Computed values

| Compound | Space group | Functional | Formation energy [eV/atom] | expt. |
|---|---|---|---|---|
| Ni₂In₂Ga | #164 | DFT-r2SCAN | -0.28 | - |
| Ta(SeO₃)F₃ | #143 | r²SCAN+rVV10 | -2.44 | - |
| TbZrB₄ | #191 | r²SCAN+rVV10 | -0.88 | - |
| Lu5Ge3 | I4/mcm | DFT-r2SCAN | -0.76 | Lu5Ge3 (P63/mcm): formation enthalpy -745 kJ/mol, or -0.965 eV per atom (give or take 0.023, at 298 K) |
| Zn₃AsTe₂ | #36 | r²SCAN+rVV10 | -0.32 | - |
| OsBeSi | #107 | DFT-r2SCAN | -0.51 | - |
| TlGaThSe₄ | #125 | DFT-r2SCAN | -1.17 | - |
| LiCaAlN₂ | #10 | HSEsol | -1.13 | - |
| AlPO₄ | #2 | r²SCAN+U+rVV10 | -2.89 | AlPO4 (phase not stated): formation enthalpy -1733.8 kJ/mol, or -2.9949 eV/atom (single crystal, 298 K) |
| CuAl(PO₄)F | #2 | DFT-r2SCAN | -2.45 | - |
| RuOsTe₄ | #19 | r²SCAN+rVV10 | -0.27 | - |
| KCuHfSe₃ | #11 | DFT-r2SCAN | -1.26 | - |